DFT results

crystal	space group	system	experimental value	theory	remark	result
Ca<sub>2</sub>Mg<sub>2</sub>OF<sub>6</sub>	Pmmn, orthorhombic	-	-	PBE+D3(BJ)	-	theoretical band gap 4.77 eV
Ge3Si3N8	Pm	-	-	PBEsol	-	atomic volume 11.6 Å^3/atom
SnPt<sub>2</sub>S<sub>6</sub>	P-31m, trigonal	(0001) in-plane biaxial strain of +1%	-	GW (G₀W₀@PBE)	-	theoretical band gap 1.43 eV
VNbSi2	R-3m	-	-	PET-OMat-S (machine-learned potential)	without LO-TO splitting	ω<sub>max</sub>(Γ) 370 cm^-1
BaSrZr<sub>2</sub>O<sub>6</sub>	Pmm2, orthorhombic	-3% strain along [100], no Poisson relaxation	-	PBEsol	doubtful	directional harmonic mean hole mass ⟨1/m<sub>h</sub>*⟩⁻¹ 1.592 m_e
CaPb2Zr3O9	Amm2	-	-	PBEsol	-	cell parameter a 12.31 angstrom; lattice constant b 5.821 angstrom; c 5.997 angstrom; density ρ 6.741 g cm⁻³; mean distance to the closest neighbouring atom 2.086 angstrom
Sr<sub>2</sub>MnF<sub>6</sub>	Cmce, orthorhombic	-	-	r2SCAN	-	highest spin magnetic moment among all atomic sites 4.580 Bohr magnetons
HfMo2ReS8	P3m1	-1.5% strain applied along the [0001] axis	-	LDA	-	net magnetic moment μ 0.00 μB/atom
NaLaTi<sub>2</sub>O<sub>6</sub> (sodium lanthanum titanate)	Amm2, orthorhombic	-	-	PBEsol	doubtful	effective mass of electrons 0.60 m_e
R8 elemental silicon	-	-	bulk modulus = 108 GPa (Si-XII (r8), pressure derivative fixed at 5, compression)	vdW-DF-C09	-	K<sub>0</sub> 82 GPa
Al<sub>3</sub>PAs<sub>2</sub>	Cmc2<sub>1</sub>, orthorhombic	-	-	PBEsol	-	directional harmonic mean hole mass ⟨1/m<sub>h</sub>*⟩⁻¹ 0.338 m_e; G<sub>H</sub> 40.00 GPa; isotropic Young's modulus in the Voigt–Reuss–Hill (VRH) scheme 102.3 GPa; Poisson's ratio (Voigt–Reuss–Hill average) 0.279; empirical Vickers hardness estimate 6.040 GPa
trigonal tellurium	P3<sub>1</sub>21, trigonal	(0001) in-plane biaxial strain of -1%	-	r2SCAN	-	lowest zone-centre optic mode frequency (negative when imaginary) 82.85 cm^-1
In<sub>2</sub>ClI	Amm2, orthorhombic	-	-	revPBE	doubtful: it includes the strain energy of another functional's geometry	formation energy from the elements -0.62 eV atom⁻¹
MnPb<sub>3</sub>Se<sub>2</sub>Te<sub>2</sub>	Pm, monoclinic	-	-	r2SCAN	not the ground state	effective mass of electrons 0.21 m_e
Pb<sub>3</sub>Ti<sub>2</sub>SnO<sub>9</sub>	Pm, monoclinic	under uniaxial strain of -1.6% in the [010] direction	-	PBE	doubtful	directional harmonic mean hole mass ⟨1/m<sub>h</sub>*⟩⁻¹ 0.700 m_e
Mg<sub>2</sub>Bi	I4/mmm, tetragonal	-	-	r2SCAN	-	density of electronic states g(E) within roughly 0.2 eV on either side of the Fermi level 0.431 states/eV per atom; mean Fermi velocity ⟨v<sub>F</sub>⟩ 10.25 10⁵ m/s; ΔE relative to P6/mmm -117.4 meV atom⁻¹
PbZnO<sub>2</sub>	P4/nmm, tetragonal	(001) in-plane biaxial strain of +3%	-	PBEsol	without LO-TO splitting	ω<sub>max</sub>(Γ) 468 cm^-1
Ge<sub>7</sub>Si<sub>3</sub>	Imm2, orthorhombic	-	-	PBE	-	directional harmonic mean hole mass ⟨1/m<sub>h</sub>*⟩⁻¹ 0.101 m_e
NbWMo2	Cmm2	-1.5% uniaxial strain along [100]	-	PBE	-	atomic volume 16.3 Å^3/atom
BaAl<sub>4</sub>	I4/mmm, tetragonal	8 GPa	BaAl4 (I4/mmm) at ambient pressure: density = 3.54 g/cm³ (X-ray density); BaAl4 (body-centred tetragonal BaAl4 type, I4/mmm) at ambient pressure: a = 4.566, c = 11.278 Å	r2SCAN	-	cell parameter a 4.366 angstrom; c 10.99 angstrom; density ρ 3.887 g cm⁻³; mean distance to the closest neighbouring atom 2.753 angstrom; smallest first-neighbour distance of barium 3.347 angstrom; longest Ba–neighbour distance in the first coordination sphere 3.510 angstrom
GaB<sub>3</sub>N<sub>2</sub>P<sub>2</sub>	P3m1, trigonal	-	-	PBE+D3(BJ)	-	density of electronic states g(E) within roughly 0.2 eV on either side of the Fermi level 0.214 states/eV per atom
Pb<sub>2</sub>GeSi<sub>5</sub>	Cmm2, orthorhombic	-	-	PET-OMat-S (machine-learned potential)	-	formation energy from the elements 0.29 eV atom⁻¹
TiF<sub>2</sub>Cl<sub>2</sub>	Cmmm, orthorhombic	(010) in-plane biaxial strain of -0.5%	-	r2SCAN	doubtful	effective mass of electrons 1.46 m_e
Sc<sub>2</sub>TaNbO<sub>8</sub>	P2, monoclinic	under uniaxial strain of +1.2% in the [100] direction	-	PBEsol	-	effective mass of electrons 1.96 m_e
Na3FeO4	Pmn21	+0.8% biaxial strain in the (001) plane	-	PBE	-	net magnetic moment μ 0.38 μB/atom
MgCdSe<sub>2</sub>	R-3m, rhombohedral	-	-	vdW-DF-cx	-	formation energy from the elements -0.94 eV atom⁻¹
BaFe<sub>2</sub>TiO<sub>6</sub>	R3, rhombohedral	-	-	SCAN	-	theoretical minimum direct band gap 1.511 eV
bcc elemental iron	-	-	bulk modulus = 173 GPa (bcc)	EAM (force field)	-	K<sub>0</sub> 166 GPa
SrMnSi<sub>2</sub>	I4/mmm, tetragonal	8 GPa	-	PBE	doubtful	density of electronic states g(E) within roughly 0.2 eV on either side of the Fermi level 0.718 states/eV per atom
VSnSe<sub>4</sub>	-	two-dimensional structure	-	LDA	-	vacuum work function 5.61 eV
In<sub>2</sub>MnSnTe<sub>4</sub>	I-42m, tetragonal	(001) in-plane biaxial strain of +1.6%	-	MACE-MPA-0 (machine-learned potential)	-	strain energy 1.216 meV atom⁻¹; mean in-plane stress σ<sub>∥</sub> (positive = tensile) 0.368 GPa
Li<sub>2</sub>PbSi	P6<sub>3</sub>/mmc, hexagonal	-	-	PBEsol	without LO-TO splitting	ω<sub>max</sub>(Γ) 352 cm^-1